{"compound": "Pr2ErSi2(001) surface", "space_group": "P4/mbm", "method": "r2SCAN", "surface energy [J/m²]": 1.30}
{"compound": "smithsonite (ZnCO3)", "space_group": "R-3c", "method": "r2SCAN", "bulk modulus [GPa]": 136, "measured": "bulk modulus = 124 GPa"}
{"compound": "L21 MgNi2Sb(110) surface", "system": "without spin polarization", "method": "r2SCAN", "work function [eV]": 4.11}
{"compound": "Zn3Al2S6", "space_group": "R3", "method": "r2SCAN", "formation energy [eV per atom]": -1.10}
{"compound": "AgCuZnGeTe4", "space_group": "I-4", "system": "(110) surface", "method": "r2SCAN", "remark": "on (110), next to Ge and Te", "energy of H2's fragments side by side in r2SCAN [eV]": 0.55}
{"compound": "CaCu4Al8", "space_group": "I4/mmm", "method": "r²SCAN+rVV10", "density [g/cm³]": 4.36, "energy above competing phases [meV/atom]": -8, "cohesive energy [eV/atom]": 4.04, "states at Fermi level [per eV per atom]": 0.20}
{"compound": "PtSe", "space_group": "R-3m", "method": "r²SCAN+rVV10", "bulk modulus [GPa]": 72}
{"compound": "Sr6Nb2O11(10-2) surface", "space_group": "P1", "method": "r2SCAN", "surface energy [J/m²]": 1.02}
{"compound": "FeBe8Si7As12P4", "space_group": "P1", "method": "r2SCAN", "volume [Å³ per atom]": 18.4}
{"compound": "Li4Pd3Ga(0001) surface", "space_group": "R3m", "method": "r2SCAN", "surface energy [J/m²]": 0.79}
{"compound": "ZrTiTe4", "space_group": "P2/m", "method": "r²SCAN+D4", "exfoliation energy [meV/Å²]": 17.1, "exfoliation energy without the dispersion term [meV/Å²]": 6.21}
{"compound": "Ag2HgGeTe3S", "space_group": "Cm", "system": "(110) surface", "method": "r2SCAN", "surface energy [J/m²]": 0.25}
{"compound": "Ruddlesden-Popper Ba2ZrO4", "space_group": "I4/mmm", "system": "interstitial Ag (Ag_i)", "method": "r²SCAN, against HSE06's band edges", "defect's donor level, below the conduction-band bottom [eV]": 0.65, "defect's acceptor level, above the valence-band top [eV]": 3.95, "defect's deepest level, from the nearer band edge [eV]": 0.89}
{"compound": "Ga2Si2O7", "space_group": "C2/m", "method": "HSE06", "computed band gap [eV]": 5.69}
{"compound": "beta-manganese(IV) oxide", "method": "r²SCAN+rVV10", "density [g/cm³]": 5.29, "cohesive energy [eV/atom]": 5.13, "measured": "density = 5.03 g/cm³ (β), cohesive energy = 4.4716 eV per atom (tetragonal, 0 K)"}
{"compound": "Hf3Se2", "space_group": "P63/mmc", "method": "r²SCAN+rVV10", "volume [Å³ per atom]": 20.0}
{"compound": "La2ZnO4(110) surface", "space_group": "Pnma", "method": "r2SCAN", "surface energy [J/m²]": 0.80}
{"compound": "Zn4BeS5", "space_group": "I-4", "method": "r²SCAN+rVV10", "shear modulus [GPa]": 41, "Young's modulus [GPa]": 105}
{"compound": "La4Si3", "space_group": "I-43d", "method": "r²SCAN+rVV10", "formation energy [eV per atom]": -0.76}
{"compound": "Fe7Co4Ga(113) surface", "space_group": "P4/mmm", "method": "r2SCAN", "work function [eV]": 4.84}
{"compound": "rock-salt InSb", "space_group": "Fm-3m", "method": "r²SCAN+rVV10", "volume [Å³ per atom]": 27.7, "measured": "InSb (F-43m): volume = 34.12 Å³/atom (diffraction)"}
{"compound": "DyNiSi2", "space_group": "Cmcm", "system": "(131) surface, no spin", "method": "r2SCAN", "work function [eV]": 4.08}
{"compound": "TmNiSi2(131) surface", "space_group": "Cmcm", "system": "without spin polarization", "method": "r2SCAN", "work function [eV]": 4.15}
{"compound": "β-wolfram", "method": "PBEsol", "bulk modulus [GPa]": 318, "measured": "W (Im-3m): bulk modulus = 312 GPa"}
{"compound": "L21 Co2MnSn", "method": "r2SCAN", "volume [Å³ per atom]": 13.2, "measured": "volume = 13.57 Å³/atom (diffraction)"}
{"compound": "Ag8PdGa7O16", "space_group": "C2/m", "method": "HSE06", "volume [Å³ per atom]": 12.2}
{"compound": "La4OsSi5O18", "space_group": "P1", "method": "r2SCAN", "bulk modulus [GPa]": 67}
{"compound": "Mg31TlGe16", "space_group": "I-43m", "method": "r2SCAN", "volume [Å³ per atom]": 21.7}
{"compound": "Pd4ZnSi", "space_group": "Pmc21", "method": "r2SCAN", "shear modulus [GPa]": 46, "Young's modulus [GPa]": 126}
{"compound": "sodium indium double tungstate(010) surface", "space_group": "P2/c", "method": "HSE06, as a correction to r²SCAN+rVV10", "ionisation energy by HSE06 [eV]": 8.10, "electron affinity by HSE06 [eV]": 3.32}
{"compound": "SrMg11Cu", "space_group": "C2/m", "method": "r2SCAN", "shear modulus [GPa]": 24, "Young's modulus [GPa]": 59}
{"compound": "InSn4Bi", "space_group": "C2/m", "method": "RPBE", "remark": "on (112)", "double layer's capacitance in RPBE [μF/cm²]": 15.9, "potential of zero charge in RPBE [V]": -0.92}